NiO (Fm-3m): theory against experiment

C12. Measurements give 125 GPa. Calculations give 120 GPa with rVV10, 122 GPa with DFT-PBE, 195.6 GPa with PET-MAD-S 1.6 (machine-learned potential), 129 GPa with r2SCAN+D4, 138 GPa with DFT-PBEsol, 107 GPa with vdW-DF2, 123 GPa with hybrid DFT (HSE06), 163 GPa with DFT (LDA), 126 GPa with DFT (r2SCAN), 124 GPa with PBE0, 130 GPa with HSEsol, 122 GPa with optB88-vdW, 110 GPa with RPBE and 126 GPa with r2SCAN+rVV10.

Young's modulus. Experiment gives 231.9 GPa (single crystal, 298 K). Calculations give 276 GPa with hybrid DFT (HSE06), 191 GPa with revPBE, 204 GPa with rVV10, 207 GPa with DFT (LDA), 277 GPa with PBE0, 262 GPa with DFT (r2SCAN), 194 GPa with BLYP, 198 GPa with DFT-PBE, 208 GPa with vdW-DF-cx, 205 GPa with DFT-PBEsol, 267 GPa with r2SCAN+rVV10, 208 GPa with vdW-DF3-opt2, 195 GPa with AM05 and 211 GPa with optB88-vdW.

Static dielectric constant. Measurements give 11.9 (single crystal, 298 K, dielectric measurement) and 12 (static limit from optical data, optical measurements). Calculations give 12.7 with PBEsol+U, 27.6 with DFT-PBE, 11.8 with r2SCAN+U, with HSE06's ε∞, 12 with r2SCAN+rVV10, with HSE06's ε∞, 12.2 with PBE0, 12.2 with hybrid DFT (HSE06), 13.9 with PBE+U, 27.2 with RPBE, 12.3 with r2SCAN, with HSE06's ε∞, 46.9 with DFT (LDA), 29.2 with BLYP, 12.2 with r2SCAN+D4, with HSE06's ε∞, 27.3 with revPBE and 31.7 with DFT-PBEsol.

Néel temperature. Experiment gives 530 K (NaCl type), 523 K (bulk), 520 K (rock salt) and 525 K (NaCl type). Calculations give 434 K with r2SCAN linear response, Monte Carlo.

Density. In the lab it is 6.67 g/cm³ (slightly nickel-deficient), 6.72 g/cm³ (fcc), 6.808 g/cm³ (bunsenite) and 6793 kg/m³, or 6.793 g/cm³ (NaCl type). Calculations give 6.635 g/cm³ with DFT-PBE, 6.88 g/cm³ with r2SCANh, 6.82 g/cm³ with hybrid DFT (HSE06), 6.94 g/cm³ with r2SCAN+rVV10, 6.84 g/cm³ with r2SCAN+U+rVV10, 6.88 g/cm³ with DFT (r2SCAN), 6.78 g/cm³ with r2SCAN+U, 7.144 g/cm³ with DFT-PBEsol, 6.868 g/cm³ with rev-vdW-DF2 and 6.46 g/cm³ with PBE+U.

Band gap. Experiment gives 3.7 eV (rock salt). Calculations give 4.54 eV with hybrid DFT (HSE06), 2.37 eV with DFT (r2SCAN), 5.24 eV with PBE0, 2.82 eV with LAK, on the r2SCAN+U structure, 4.39 eV with B3LYP, on the r2SCAN+U structure, 0.96 eV with BLYP, 3.66 eV with GW (G₀W₀@r2SCAN), 1.03 eV with PBEsol-1/2, on the r2SCAN+U structure, 3.66 eV with G₀W₀@r2SCAN with spin-orbit coupling, on the r2SCAN+U structure, 0.73 eV with DFT-PBEsol, 0.94 eV with DFT-PBE, 2.36 eV with r2SCAN+rVV10, 5.66 eV with HISS, on the r2SCAN+U structure and 0.78 eV with vdW-DF3-opt2.

Longitudinal speed of sound. Measurements give 6.58 km/s (298 K) and 6.6 km/s (293 K). Calculations give 6.5 km/s with BLYP, 6.77 km/s with DFT-PBEsol, 6.6 km/s with DFT-PBE, 6.91 km/s with DFT (LDA), 6.42 km/s with RPBE, 7.407 km/s with MACE-MPA-0 (machine-learned potential), 6.67 km/s with AM05, 6.47 km/s with revPBE, 7.21 km/s with r2SCAN+D4, 7.15 km/s with DFT (r2SCAN), 7.21 km/s with r2SCAN+rVV10, 6.7 km/s with rVV10, 7.25 km/s with r2SCAN+U and 6.55 km/s with BEEF-vdW.

TO phonon. Measurements give 401 cm⁻¹ (NaCl type) and 390 cm⁻¹ (rock-salt, far-IR reflectance). Calculations give 385 cm⁻¹ with DFT (r2SCAN), 350 cm⁻¹ with optB88-vdW, 371 cm⁻¹ with DFT (LDA), 366 cm⁻¹ with LAK, 406 cm⁻¹ with r2SCAN0, 357 cm⁻¹ with DFT-PBEsol, 389 cm⁻¹ with revTPSS, 384 cm⁻¹ with MS2, 381 cm⁻¹ with hybrid DFT (HSE06), 358 cm⁻¹ with optB86b-vdW, 314 cm⁻¹ with revPBE, 381 cm⁻¹ with PBE0, 390 cm⁻¹ with r2SCAN+D4 and 330 cm⁻¹ with DFT-PBE.

Poisson's ratio. Experiment gives 0.28 (single crystal, 298 K). Calculations give 0.284 with PBE0, 0.299 with DFT (r2SCAN), 0.255 with MACE-MPA-0 (machine-learned potential), 0.276 with r2SCAN0, 0.278 with PBE+U, 0.347 with DFT-PBEsol, 0.324 with rVV10, 0.363 with DFT (LDA), 0.399 with PET-MAD-S 1.6 (machine-learned potential), 0.319 with RPBE, 0.283 with hybrid DFT (HSE06), 0.303 with vdW-DF2, 0.322 with revPBE and 0.33 with DFT-PBE.

Curie-Weiss temperature. Experiment gives -1300 K (NaCl type) and -1310 K. Calculations give -499 K with r2SCAN linear response.